[GGA-PBEsol] SnPbS4 (space group P2_1/c, monoclinic) (remark: doubtful: the cell and its end members may not have kept one structure): ΔH_mix relative to PbS2 (Pa-3) and SnS2 (Pa-3) = -1.798 meV atom⁻¹
[GGA-PBEsol] VRuAu2 (space group P4/mmm, tetragonal): magnetic moment = 0.3 μB per atom
[MACE-MPA-0 (machine-learned potential)] Cu3AsS4 (space group I-42m, tetragonal), uniaxial strain ∥ [100]: +3%, transverse dimensions constant: minimum optical phonon frequency ω_min at the Γ point (imaginary modes negative) = 78.18 cm-1
[GGA-PBEsol] Ru3ZnAl4 (space group Pmmm): Debye temperature from elastic constants = 455.1 K
[HLE16] RbAsCl2F2 (space group C2): one-third of the trace of the high-frequency dielectric tensor = 2.124, directionally averaged long-wavelength refractive index = 1.458
[SevenNet-0+D3(BJ) (machine-learned potential)] LiInSn2O6 (space group R3) (remark: without LO-TO splitting): top zone-centre optical mode = 662 cm-1
[GGA-PBEsol] SrC6 (space group R-3m, rhombohedral): incompressibility = 149 GPa
[HSE06] Zr3MoCN3 (space group Amm2) (remark: doubtful: it includes the strain energy of another functional's geometry): ΔH_f = -1.3 eV per atom
[MGGAC] copper selenophosphate (space group P-43m, cubic), (001) in-plane biaxial strain of +0.5%: computed VBM–CBM gap = 0.0 eV [experimental value: unstrained Cu3PSe4 (Pmn21): band gap = 1.35 eV (optical band gap)]
[HSE06] Be2Hg4TeSe5 (space group Cm), -1.5% biaxial strain in the (001) plane: computed direct band gap = 1.024 eV, E(ε) − E(0) = 4.118 meV atom⁻¹, direction-averaged in-plane stress σ_ip (positive for tension) = -1.753 GPa
[SCAN+rVV10] IrPd (space group P-6m2, hexagonal): electronic density of states near the Fermi level (within about 0.2 eV) = 1.532 states/eV per atom, average Fermi velocity = 3.218 10⁵ m/s
[PET-OMat-S (machine-learned potential)] Ti2Nb4CN5 (space group P3m1, trigonal): Voigt–Reuss–Hill shear modulus = 162.6 GPa, Hill-averaged Young's modulus = 408.4 GPa, elastic stiffness c11 = 508.6 GPa, elastic stiffness c12 = 155.6 GPa, elastic stiffness c13 = 126.7 GPa, elastic stiffness c33 = 688.0 GPa
[LDA] IrBiS (space group P213): computed direct band gap = 1.179 eV
[r²SCAN] KAg2PS4 (space group I-42m, tetragonal): ΔH_f = -0.6 eV per atom
[BEEF-vdW] Zr4PdHg (space group P4/mmm, tetragonal) (remark: without LO-TO splitting): top zone-centre optical mode = 207 cm-1
[mBEEF] CdAl4As4Te (space group R3m, rhombohedral): reciprocal of the direction-averaged inverse hole effective mass = 0.396 mₑ